DFT results

compound & space group & case & method & result & expt. \\
\hline
AuGaO2 & P63/mmc & - & PBEsol & density of states N(E) averaged over approximately EF ± 0.2 eV 0.092 states/eV per atom; G_VRH 58.55 GPa; modulus of elasticity (Hill average) 158.0 GPa; single-crystal elastic constant C11 254.9 GPa; single-crystal elastic constant C12 103.1 GPa; single-crystal elastic constant C13 113.9 GPa & - \\
zinc-blende AlAs & F-43m & +2.25% uniaxial strain along [111] & PBE & strain energy 4.505 meV per atom; σ_uniaxial (tensile > 0) 2.727 GPa & - \\
AlB2-type ZrB2 & P6/mmm, #191 & +0.5% biaxial strain in the (10-10) plane & r2SCAN & V/N 10.4 Å3/atom & unstrained ZrB2 (P6/mmm): volume = 10.18 Å³/atom (diffraction) \\
bcc Ta & - & - & EAM (force field) & V/N 18.0 Å3/atom & volume = 18.01 Å³/atom (diffraction) \\